Crystal & Space group & System & Theory & Mean atomic volume [Å^3/atom] & experiment \\
\hline
Mg$_4$NiRh & Cmmm & biaxial ε$_∥$ = -3%, (010) plane & DFT (PBEsol) & 16.0 & - \\
Ru$_2$RhAl$_3$ & Cmmm & - & PET-OMat-S (machine-learned potential) & 13.5 & - \\
CsISO$_2$ & Cm & - & hybrid DFT (HSE06) & 29.3 & - \\
NiIn$_4$ & Pm-3m & - & DFT (r2SCAN) & 24.4 & - \\
Ni$_8$Al$_3$B & P422 & - & MS1 & 11.1 & - \\
fluorite-type AuIn$_2$ & - & biaxial ε$_∥$ = +1%, (110) plane & r2SCAN+SOC & 23.6 & unstrained AuIn2 (Fm-3m): volume 22.91 Å³/atom (diffraction) \\
ilmenite-type MgGeO3 & R-3 & -3% uniaxial strain along [0001] & r2SCAN+D3(BJ) & 9.4 & unstrained MgGeO3 (R-3): volume 9.67 Å³/atom (diffraction) \\
La$_4$AgAl & P4/mmm & - & DFT (PBEsol) & 28.2 & - \\
Sc3TiBi2P2 & P3m1 & - & DFT (r2SCAN) & 21.5 & - \\
ScTaN$_2$O & Ima2 & - & DFT (PBEsol) & 11.5 & - \\
Al$_5$As$_3$Sb$_2$ & R3m & - & PET-OMAD-S (machine-learned potential) & 25.3 & - \\
MgAt2 & P42/nmc & - & HSE06+D3 & 44.7 & - \\